First-principles data

InGaSTe2 in Cc, -0.5% (001) biaxial strain; GW (G₀W₀@HSE06); calculated lowest direct band-gap energy E_dir 2.521 eV
V3Mo2Pd in P4/mmm; DFT (PBEsol); lowest Γ-point phonon frequency excluding acoustic modes (imaginary reported as negative) 81.54 cm-1
HfMo3N4 in Pm-3m; DFT (PBEsol); electronic DOS in a window of about ±0.2 eV centered on the Fermi energy 0.731 states/eV per atom
CsHSe in Ama2; DFT (PBEsol); hole effective mass (harmonic mean over directions) 1.044 m_0; Hill shear modulus 4.92 GPa; VRH-averaged elastic modulus E 12.78 GPa; Poisson's ratio (Voigt–Reuss–Hill average) 0.300; polycrystalline longitudinal elastic wave velocity vl 2.139 km s⁻¹
PbSn2ZnS4 in Cm, -3% (100) biaxial strain; r2SCAN meta-GGA; distance from lead to the furthest atom in its first coordination sphere 3.286 Å; strain along the (100) plane normal 3.628 %
Mg2V2IBr7 in Cm; rVV10 (remark: not the ground state); Poisson's ratio (Voigt–Reuss–Hill average) 0.278
Heusler MnCo2Sb; revTPSS (remark: doubtful: it includes the strain energy of another functional's geometry); formation enthalpy -0.2 eV atom⁻¹
perovskite KZnF3 in Pm-3m, -1.5% biaxial strain in the (001) plane; GW (G₀W₀@r²SCAN); calculated Eg 7.9 eV
SrYScTe4 in P2/m; GW (G₀W₀@r²SCAN); calculated Eg 1.7 eV
BaSO4 (barium sulfate) in I4_1/amd; PET-OMat-S (machine-learned potential); Hill shear modulus 29.47 GPa; VRH-averaged elastic modulus E 74.30 GPa; C11 88.64 GPa; C12 8.82 GPa; C13 36.50 GPa; C33 161.7 GPa [expt.: BaSO4 (barite, Pnma): shear modulus 22.3 GPa, Young's modulus 57.8 GPa (polycrystal, natural massive barite)]
BaLaPd2Sb2 in P-3m1; PET-MAD-S 1.6 (machine-learned potential); volume per atom 28 Å3/atom
WRh6Sn in P4/mmm; PET-OMat-S (machine-learned potential); lowest Γ-point phonon frequency excluding acoustic modes (imaginary reported as negative) 93.71 cm-1
3R-cuprous aluminate, +3% biaxial strain parallel to (10-10), zero out-of-plane strain; DFT-LDA; lowest Γ-point phonon frequency excluding acoustic modes (imaginary reported as negative) 163.3 cm-1; one-third of the trace of the high-frequency dielectric tensor 5.648; directionally averaged long-wavelength refractive index 2.377 [expt.: unstrained CuAlO2 (R-3m): electronic permittivity 5.1 (single crystal, in the basal plane, fit to refractive-index dispersion from interference fringes)]
WZrS2Se2 in P3m1, +1.6% (0001) biaxial strain; r²SCAN+rVV10; electronic DOS in a window of about ±0.2 eV centered on the Fermi energy 0.313 states/eV per atom; strain energy 7.396 meV per atom; mean in-plane stress (negative in compression) 3.341 GPa
In4NSbPAs in Cm, uniaxial strain ε = +0.75% along [010]; optB88-vdW; volume per atom 27 Å3/atom
Na2CdTe2 in P3m1; DFT (PBEsol); C13 13.95 GPa; C33 27.98 GPa; C44 10.21 GPa; Poisson's ratio (Voigt–Reuss–Hill average) 0.301; polycrystalline longitudinal elastic wave velocity vl 2.844 km s⁻¹; polycrystalline transverse sound velocity 1.517 km s⁻¹
Li6SbO5I in F-43m; SevenNet-l3i5 (machine-learned potential); Hill shear modulus 27.35 GPa; VRH-averaged elastic modulus E 69.54 GPa; C11 81.77 GPa; C12 35.14 GPa; C44 30.42 GPa; Poisson's ratio (Voigt–Reuss–Hill average) 0.271
ZrPtS3Se in Cm; TM (remark: doubtful); hole effective mass (harmonic mean over directions) 0.494 m_0
Pd2RhAl3 in P-3m1; r2SCAN meta-GGA; formation enthalpy -1.0 eV atom⁻¹
monoclinic barium plumbate in C2/m, fixed SrPbO3 cell; DFT (PBEsol) (remark: doubtful); one-third of the trace of the high-frequency dielectric tensor 5.290; directionally averaged long-wavelength refractive index 2.300
kotulskite (palladium monotelluride) in P6_3/mmc, ε = +2.4% along [1-100], all other strain components zero; HSE06 hybrid DFT (remark: doubtful); ⟨vF⟩ 6.767 10⁵ m/s
TiTa2AlC2 in P6_3/mmc, fixed TiMo2AlC2 cell; r2SCAN meta-GGA; electronic DOS in a window of about ±0.4 eV centered on the Fermi energy 0.242 states/eV per atom
Sn2Te3 in P-3m1; r²SCAN+rVV10 (remark: without LO-TO splitting); highest-frequency Γ mode without LO–TO splitting 171 cm-1
Sr2Zn2Al in Immm; PET-MAD-S 1.6 (machine-learned potential); lowest Γ-point phonon frequency excluding acoustic modes (imaginary reported as negative) 83.66 cm-1
KLaS2 (potassium lanthanum sulfide) in R-3m; DD-RSH-CAM+SOC; calculated lowest direct band-gap energy E_dir 4.500 eV
TiAs in P4/nmm; HISS; electronic DOS in a window of about ±0.2 eV centered on the Fermi energy 0.495 states/eV per atom; ⟨vF⟩ 5.231 10⁵ m/s
Al2AsPSe6Te2 in P1; DFT (PBEsol) (remark: doubtful); one-third of the trace of the high-frequency dielectric tensor 11.65; directionally averaged long-wavelength refractive index 3.413
ScZnGaIn in Pmmm; DFT (PBEsol); lowest Γ-point phonon frequency excluding acoustic modes (imaginary reported as negative) 89.67 cm-1
LaAlO3 (LAO) in Imma; DFT (PBEsol); cell length a 5.339 Å; unit cell dimension b 7.540 Å; c-axis length 5.363 Å; density 6.580 g/cc; average nearest-neighbor distance ⟨dNN⟩ 2.010 Å [expt.: LaAlO3 (perovskite, R-3c): density 6.532 g/cm³ (from unit-cell volume)]
VW3CN3 in P3m1; SevenNet-l3i5 (machine-learned potential); lowest Γ-point phonon frequency excluding acoustic modes (imaginary reported as negative) -26.12 cm-1
Li2O in P42/mnm, +1% biaxial strain in the (001) plane; r2SCAN meta-GGA; strain energy 0.446 meV per atom; mean in-plane stress (negative in compression) 1.532 GPa
PdAl2 in P-62m; DFT (PBEsol); formation enthalpy -0.6 eV atom⁻¹